[r²SCAN+rVV10] rhombohedral MgTeCl₆ in R3̄: computed band gap E_g = 3.5 eV
[HSE06 hybrid DFT] rhombohedral HgBi₂Po₄ in R3̄m: computed band gap E_g = 0.0 eV
[HSE06 hybrid DFT] trigonal Cd₃AsCl₃ in P3̄m1: computed band gap E_g = 2.4 eV
[HSE06 hybrid DFT] orthorhombic Na₂AuBi in Cmcm: computed band gap E_g = 0.7 eV
[HSE06 hybrid DFT] rhombohedral Ge₂SbTe₃Cl in R3m: computed band gap E_g = 1.0 eV
[GW (G0W0@r²SCAN)] hexagonal CsCdSb in P6₃/mmc, start: r²SCAN: computed band gap E_g = 0.6 eV
[HSE06 hybrid DFT] triclinic In₂SiS₃ in P1̄: computed band gap E_g = 1.8 eV
[HSE06 hybrid DFT] cubic CuBeP in F4̄3m: computed band gap E_g = 1.4 eV
[HSE06 hybrid DFT] PtRhSe2I2 in P2/m: computed band gap E_g = 0.6 eV
[HSE06 hybrid DFT] Hg3SnF6 in Pa-3: computed band gap E_g = 3.0 eV
[HSE06 hybrid DFT] tetragonal lithium aluminum bromide in I4̄: computed band gap E_g = 5.8 eV
[r²SCAN+D4] monoclinic platinum ditelluride in P2₁/c: computed band gap E_g = 0.0 eV [observed: PtTe2 (1T monolayer, P-3m1): band gap = 0.51 eV (monolayer, film, scanning tunneling spectroscopy)]
[G0W0 with spin-orbit coupling] rhombohedral NaBa₂NH₂ in R3̄m: computed band gap E_g = 2.8 eV
[r²SCAN+D4] monoclinic tungsten dibromide dioxide in Cc: computed band gap E_g = 1.5 eV
[DFT (PBEsol)] cubic perovskite SrPdH₃: computed band gap E_g = 0.0 eV
[HSE06 hybrid DFT] orthorhombic KLi₅Se₃ in Imm2: computed band gap E_g = 3.0 eV
[r2SCAN meta-GGA] HgWO4 in P2/c: computed band gap E_g = 2.4 eV
[G0W0 with spin-orbit coupling] RbTl3I4 in Pm-3m: computed band gap E_g = 3.2 eV
[r²SCAN+D4] Pt2TeIBr in Imm2: computed band gap E_g = 0.5 eV
[DD-r²SCANH with spin-orbit coupling] orthorhombic potassium tribromide in Pbca: computed band gap E_g = 4.2 eV
[DFT (PBEsol)] CsCl-type MgRh in Pm3̄m: computed band gap E_g = 0.0 eV
[HSE06 hybrid DFT] tetragonal AcZnPO in P4/nmm: computed band gap E_g = 1.2 eV
[HSE06 hybrid DFT] monoclinic YBi₂O₃Cl₃ in P2₁/m: computed band gap E_g = 4.4 eV
[HSE06 hybrid DFT] rhombohedral RbIrTe₂ in R3̄m: computed band gap E_g = 1.6 eV